Simulation summary

compound & symmetry & system & functional & result & measured \\
\hline
Zr$_4$CN$_3$ & C2/m & - & DFT-r2SCAN & cell parameter a 12.34 angstrom; unit-cell parameter b 3.212 angstrom; unit-cell edge length c 5.559 angstrom & - \\
LiF & I4/mmm & under +0.5% of biaxial strain in the (001) plane & DFT-PBE & cell parameter a 2.885 angstrom; unit-cell edge length c 4.053 angstrom & - \\
2H-SiC & P63mc & B substituting for C, 1 in 18 & DFT-r2SCAN & cell parameter a 3.084 angstrom; unit-cell edge length c 5.082 angstrom; average distance from the impurity site to the 4 nearest atoms 1.938 angstrom; per-atom volume change ΔV/V$_0$ 1.322 % & - \\
CoTiO$_3$ & R$\bar{3}$ & - & DFT-PBE & cell parameter a 5.062 angstrom; unit-cell edge length c 14.00 angstrom; volumetric mass density 4.965 g/cm3; ⟨d$_{NN}$⟩ 1.917 angstrom; average distance from Ti to its 6 nearest neighbors 1.998 angstrom & a = 5.066, c = 13.918 Å (ilmenite type, 298 K, X-ray diffraction), density = 5 g/cm³ \\
α-MoCl$_3$ & - & - & rev-vdW-DF2 & cell parameter a 6.089 angstrom; unit-cell parameter b 9.620 angstrom; unit-cell edge length c 6.306 angstrom; volumetric mass density 3.802 g/cm3; ⟨d$_{NN}$⟩ 2.401 angstrom; angle between the a and c axes of the conventional cell 106.9 ° & a = 6.112, b = 9.782, c = 6.315 Å (300 K, powder X-ray diffraction, on the paper's own axes), density = 3.74 g/cm³ (α) \\
Ta$_2$Co & I4/mcm & - & DFT-PBE & cell parameter a 6.126 angstrom; unit-cell edge length c 4.976 angstrom; volumetric mass density 14.97 g/cm3; ⟨d$_{NN}$⟩ 2.572 angstrom; shortest nearest-neighbor distance 2.488 angstrom & a = 6.116, c = 4.969 Å (diffraction) \\
InPS$_4$ & I$\bar{4}$ & - & DFT (LDA) & cell parameter a 5.516 angstrom; unit-cell edge length c 8.908 angstrom & a = 5.59 Å (tetragonal) \\
ordered Mg$_{0.5}$Zn$_{0.5}$O & - & (001)-cut slab, ca. 11 Å thick & DFT-PBEsol & cell parameter a 4.236 angstrom; ⟨d$_{NN}$⟩ 2.105 angstrom; geometric thickness (center to center of the outermost atoms) 8.618 angstrom & - \\
wurtzite Si$_{0.5}$Ge$_{0.5}$ & P6$_3$mc & Ga$_{\mathrm{Si}}$, 25% Ga doping & DFT-PBEsol & cell parameter a 3.904 angstrom; unit-cell edge length c 6.618 angstrom; average distance from the impurity site to the 4 nearest atoms 2.480 angstrom; per-atom volume change ΔV/V$_0$ 1.933 % & - \\
Ge3C & R3m & - & DFT (LDA) & cell parameter a 3.574 angstrom; unit-cell edge length c 18.04 angstrom & - \\
trigonal PtBi$_2$ & P31m & - & DFT-PBE & cell parameter a 6.672 angstrom; unit-cell edge length c 6.327 angstrom & a = 6.571, c = 6.171 Å (trigonal layered, noncentrosymmetric P31m, single crystal, single-crystal X-ray diffraction) \\
ordered Ge$_{0.5}$Si$_{0.5}$C & P3m1 & - & DFT-PBEsol & cell parameter a 3.147 angstrom; unit-cell edge length c 5.179 angstrom & - \\
GaP & R$\bar{3}$m & - & DFT-PBE & cell parameter a 3.884 angstrom; unit-cell edge length c 19.30 angstrom & - \\
Pt4Se5Te3 & P3m1 & Bi substituting for Se (site 3 of 5), 6.67% Bi & r2SCAN+D3(BJ) & cell parameter a 3.884 angstrom; unit-cell edge length c 20.49 angstrom; average distance from the impurity site to the 3 nearest atoms 2.737 angstrom; per-atom volume change ΔV/V$_0$ 0.507 % & - \\
Zn$_2$NCl & R3m & - & PBE+D3(BJ) & cell parameter a 3.442 angstrom; unit-cell edge length c 19.32 angstrom; volumetric mass density 4.527 g/cm3; ⟨d$_{NN}$⟩ 2.048 angstrom; average spacing between adjacent layers 6.442 angstrom & - \\
InSbSe$_3$ & - & 2D sheet & DFT-PBEsol & cell parameter a 3.984 angstrom; unit-cell parameter b 6.885 angstrom; ⟨d$_{NN}$⟩ 2.744 angstrom; geometric thickness (center to center of the outermost atoms) 6.526 angstrom; average distance from Se to its 3 nearest neighbors 2.779 angstrom & - \\
ordered Zr$_{0.75}$Ti$_{0.25}$O$_2$ & I$\bar{4}$2m & Nb$_{\mathrm{Zr}}$ (8-fold site), sublattice concentration 1/12 & DFT-r2SCAN & cell parameter a 5.043 angstrom; unit-cell edge length c 10.41 angstrom; average distance from the impurity site to the 8 nearest atoms 2.172 angstrom; per-atom volume change ΔV/V$_0$ -0.539 % & - \\
Ga$_2$AlAsSb$_2$ & Cm & - & DFT-PBE & cell parameter a 15.92 angstrom; unit-cell parameter b 4.283 angstrom; unit-cell edge length c 10.20 angstrom & - \\
PtPdS$_4$ & P2/m & - & rev-vdW-DF2 & cell parameter a 4.710 angstrom; unit-cell parameter b 3.591 angstrom; unit-cell edge length c 6.233 angstrom; volumetric mass density 6.770 g/cm3; ⟨d$_{NN}$⟩ 2.401 angstrom; angle between the a and c axes of the conventional cell 90.09 ° & - \\
In$_2$AlAs$_2$Sb & P3m1 & Si$_{\mathrm{Sb}}$, (0001) biaxial strain ε$_∥$ = -1.6% (ordered-cell indexing), 1 of 4 sublattice sites & DFT-PBEsol & cell parameter a 4.240 angstrom; unit-cell edge length c 10.62 angstrom; average distance from the impurity site to the 4 nearest atoms 2.551 angstrom; per-atom volume change ΔV/V$_0$ -0.685 % & - \\
HfZrCN & P4/mmm & - & DFT-PBE & cell parameter a 3.270 angstrom; unit-cell edge length c 4.617 angstrom & - \\
Pt$_3$NiGeSi$_3$ & Pm & - & DFT-PBE & cell parameter a 5.548 angstrom; unit-cell parameter b 3.596 angstrom; unit-cell edge length c 6.005 angstrom & - \\
MgZn2O3 & Cm & - & DFT-PBE & cell parameter a 11.94 angstrom; unit-cell parameter b 3.297 angstrom; unit-cell edge length c 7.745 angstrom & - \\
Sn$_3$Ge$_2$Si & P3m1 & - & DFT-PBE & cell parameter a 4.355 angstrom; unit-cell edge length c 10.66 angstrom & - \\
AlGa$_2$P$_2$As & Imm2 & O$_{\mathrm{P}}$ (next to 2 Al and 2 Ga), sublattice concentration 1/10 & DFT-PBE & cell parameter a 3.889 angstrom; unit-cell parameter b 3.947 angstrom; unit-cell edge length c 16.71 angstrom; average distance from the impurity site to the 4 nearest atoms 2.266 angstrom; per-atom volume change ΔV/V$_0$ -1.717 % & - \\
HfCrFe$_2$ & P4/mmm & Zr$_{\mathrm{Hf}}$, 25% Zr doping & DFT-PBEsol & cell parameter a 2.802 angstrom; unit-cell edge length c 6.479 angstrom; average distance from the impurity site to the 12 nearest atoms 2.787 angstrom; per-atom volume change ΔV/V$_0$ 0.385 % & - \\
lacunar spinel GaTa$_4$Se$_8$ & - & - & DFT-PBEsol & cell parameter a 10.34 angstrom & a = 10.37 Å (quoted from Ben Yaich et al.) \\
InAl$_2$N$_3$ & Cm & - & DFT (LDA) & cell parameter a 11.90 angstrom; unit-cell parameter b 3.210 angstrom; unit-cell edge length c 7.612 angstrom; angle between the a and c axes of the conventional cell 104.8 ° & - \\
Ga3AlN4 & Cm & - & DFT-r2SCAN & cell parameter a 21.29 angstrom; unit-cell parameter b 3.167 angstrom; unit-cell edge length c 5.485 angstrom; angle between the a and c axes of the conventional cell 104.9 ° & - \\
rock-salt ScN & Fm$\bar{3}$m & - & DFT-r2SCAN & cell parameter a 4.498 angstrom; volumetric mass density 4.303 g/cm3; ⟨d$_{NN}$⟩ 2.249 angstrom; average distance from Sc to its 6 nearest neighbors 2.249 angstrom & a = 4.505 Å (NaCl type), density = 4.21 g/cm³ (cubic, theoretical (fully dense) density) \\
NiIn$_2$ & I4/mcm & Pt$_{\mathrm{Ni}}$, sublattice concentration 1/8 & DFT-PBEsol & cell parameter a 6.422 angstrom; unit-cell edge length c 5.327 angstrom; average distance from the impurity site to the 10 nearest atoms 2.770 angstrom; per-atom volume change ΔV/V$_0$ 1.313 % & - \\
Cu2ZnSnS4 & I-4 & - & DFT-PBEsol & cell parameter a 5.380 angstrom; unit-cell edge length c 10.75 angstrom & a = 5.435 Å (tetragonal) \\